DFT results

According to GGA-PBEsol, indium arsenide (+0.75% uniaxial strain parallel to [111]) (remark: without LO-TO splitting) has a top zone-centre optical mode of 207 cm^-1. In the lab, unstrained InAs (zincblende, F-43m) shows a highest zone-centre phonon of 217.4 cm⁻¹ (300 K, polarized micro-Raman). According to GGA-PBEsol, Ba3SrTa2O9 [P-3m1] ((11-20) in-plane biaxial strain of +2%, no out-of-plane cell relaxation) has an average nearest-neighbor distance of 2.184 Å, a shortest Ba–X distance (X in the first shell) of 2.844 Å and a distance from barium to the furthest atom in its first coordination sphere of 3.041 Å. At the GGA-PBE level, Hf5ZrN6 [P-6m2] ((11-20) in-plane biaxial strain of -3.6%, no out-of-plane cell relaxation) shows a near-Fermi-level density of states (DOS, window half-width ≈ 0.4 eV) of 0.214 states/eV per atom and a mean in-plane normal stress in the tension-positive convention of -28.02 GPa. At the GGA-PBE level, half-Heusler yttrium platinum antimonide (+1% equibiaxial strain in (001)) shows a lowest optical phonon frequency at Γ (imaginary shown as negative) of 115.3 cm^-1.